Computed values

Formula & Symmetry & System & Functional & Volume [Å³ per atom] & measured \\
\hline
beta-beryllium oxide & - & (110) plane strained biaxially by +3% & optPBE-vdW & 7.7 & unstrained BeO (P42/mnm): volume = 6.97 Å³/atom (diffraction) \\
kesterite copper cadmium germanium sulfide & I4̄, No. 82 & - & PBEsol & 19.4 & Cu2CdGeS4 (Pmn21): volume = 19.85 Å³/atom (diffraction) \\
AuCu₄In₂Sn & Pmm2, No. 25 & - & r2SCAN & 18.1 & - \\
V₂Ni₂PtPd & Pmm2, No. 25 & - & r2SCAN+SOC & 12.7 & - \\